LuAu2 [I4/mmm] by r²SCAN+D4 -> cell volume per atom 19.6 Å^3/atom
tetragonal KO2 by HSE06 -> cell volume per atom 18.2 Å^3/atom [expt.: volume = 18.16 Å³/atom (diffraction)]
orthorhombic SbSeI [Pnma] by PBE (remark: without LO-TO splitting) -> maximum zone-center phonon frequency (no LO-TO splitting) 211 cm⁻¹ [expt.: SbSeI (Pnma): highest zone-centre phonon = 207 cm⁻¹ (film, Raman)]
zircon-type VYbO4 by PBEsol (remark: without LO-TO splitting) -> maximum zone-center phonon frequency (no LO-TO splitting) 891 cm⁻¹ [expt.: highest zone-centre phonon = 898 cm⁻¹ (Raman)]